{"formula": "SnGeS₄", "sg": "I4̄, #82", "case": "+2.4% axial strain along [100] at fixed cross-section", "xc": "mBJ", "remark": "doubtful", "hole mass (harmonic mean over directions) [m_e]": 1.892}
{"formula": "Al₃InN₄", "sg": "Cm, #8", "xc": "B3LYP", "calculated smallest direct gap [eV]": 4.013}
{"formula": "Ga₂SeTe₂", "case": "two-dimensional (2D) nanosheet, in the Sb₂SeTe₂ lattice", "xc": "PBE", "mean distance to the nearest neighbour [Å]": 2.798, "height between the outermost atoms [Å]": 6.217, "mean distance from the Ga site to its 6 nearest neighbours [Å]": 2.905}
{"formula": "SnNbS₃Se", "sg": "P3m1, #156", "xc": "r2SCAN+rVV10", "density of states within about 0.2 eV of the Fermi level [states/eV per atom]": 0.359}
{"formula": "WPdGe", "sg": "P4/nmm", "xc": "r²SCAN", "density [g/cm³]": 12.49, "mean distance to the nearest neighbour [Å]": 2.598, "lattice constant a [Å]": 3.807, "lattice constant c [Å]": 6.654, "mean distance from the W site to its 12 nearest neighbours [Å]": 2.763}
{"formula": "SnPb₄S₅", "sg": "I4/mmm, #139", "xc": "PBE", "formation energy [eV per atom]": -0.53}
{"formula": "h-Al₂Ti", "case": "under uniaxial strain of -1.2% in the [100] direction", "xc": "PBE", "lattice constant a [Å]": 3.887, "lattice constant b [Å]": 12.18, "lattice constant c [Å]": 4.022, "density [g/cm³]": 3.552, "mean distance to the nearest neighbour [Å]": 2.724, "shortest distance from Ti to its first shell of neighbours [Å]": 2.721, "expt.": "Al2Ti (Cmmm): a = 3.959, b = 12.094 Å (diffraction, on the paper's own axes); unstrained Al2Ti (I41/amd): density 3.512 g/cm³ (X-ray density)"}
{"formula": "ZrC (zirconium(IV) carbide)", "sg": "P6₃mc, #186", "xc": "AM05", "calculated band gap [eV]": 0.50}
{"formula": "Mo₃TaSe₈", "sg": "Imm2, #44", "xc": "GFN1-xTB (tight binding)", "volume [Å³ per atom]": 19.5}
{"formula": "ZrSnO₃", "sg": "R3m, #160", "case": "ε_biax = +1% in the (0001) plane, all other strains zero", "xc": "PBE+D3(BJ)-ATM", "remark": "without LO-TO splitting", "highest zone-center phonon frequency [cm⁻¹]": 548}
{"formula": "Ga₅P₂Bi₃", "sg": "Imm2, #44", "xc": "PBE", "volume [Å³ per atom]": 27.8}
{"formula": "Pb₂ZrTiO₆ (lead zirconate titanate 50/50)", "sg": "P4mm, #99", "xc": "PBE", "remark": "doubtful", "mean electron effective mass [electron masses]": 1.05}